{"compound": "La4OsRhFe2Si8", "space_group": "No. 8", "system": "+1.5% biaxial strain in the (001) plane", "method": "PBEsol", "density of states within about 0.4 eV of the Fermi energy [states/eV per atom]": 0.542, "strain energy E_s [meV per atom]": 6.015, "mean in-plane normal stress in the tension-positive convention [GPa]": 3.608}
{"compound": "MoW2S4Se2", "space_group": "No. 164", "method": "rev-vdW-DF2", "ΔH_f [eV per atom]": -0.58}
{"compound": "WTa2", "space_group": "No. 2", "method": "LDA", "density of states within about 0.2 eV of the Fermi energy [states/eV per atom]": 0.941}
{"compound": "UFeGa", "space_group": "No. 189", "method": "PBEsol", "lattice constant a [Å]": 6.433, "lattice constant c [Å]": 3.916, "theoretical density [g/cm³]": 12.91, "mean NN distance [Å]": 2.568, "expt.": "a = 6.725 Å (Fe2P type)"}
{"compound": "TaMo15", "space_group": "No. 221", "method": "PET-OMAD-S (machine-learned potential)", "G_H [GPa]": 91.09, "isotropic Young's modulus in the Voigt–Reuss–Hill (VRH) scheme [GPa]": 244.1, "single-crystal elastic constant C11 [GPa]": 418.7, "single-crystal elastic constant C12 [GPa]": 171.2, "single-crystal elastic constant C44 [GPa]": 74.06, "Poisson's ratio (Voigt–Reuss–Hill average)": 0.340}
{"compound": "HfMo2Sn", "space_group": "No. 11", "system": "on the lattice of HfNb2Sn", "method": "PBEsol", "density of states within about 0.2 eV of the Fermi energy [states/eV per atom]": 0.691}
{"compound": "ScAuPd4", "space_group": "No. 216", "method": "r2SCAN", "density of states within about 0.2 eV of the Fermi energy [states/eV per atom]": 0.566, "G_H [GPa]": 59.70, "isotropic Young's modulus in the Voigt–Reuss–Hill (VRH) scheme [GPa]": 159.1, "single-crystal elastic constant C11 [GPa]": 223.9, "single-crystal elastic constant C12 [GPa]": 125.6, "single-crystal elastic constant C44 [GPa]": 67.98}
{"compound": "BN", "space_group": "No. 187", "system": "+1% uniaxial strain along [1-100]", "method": "r2SCAN+rVV10", "calculated direct gap E_g,dir [eV]": 5.051, "expt.": "BN (hexagonal (layered), P63/mmc): smallest direct gap = 6.42 eV (film, 300 K, photocurrent excitation spectroscopy)"}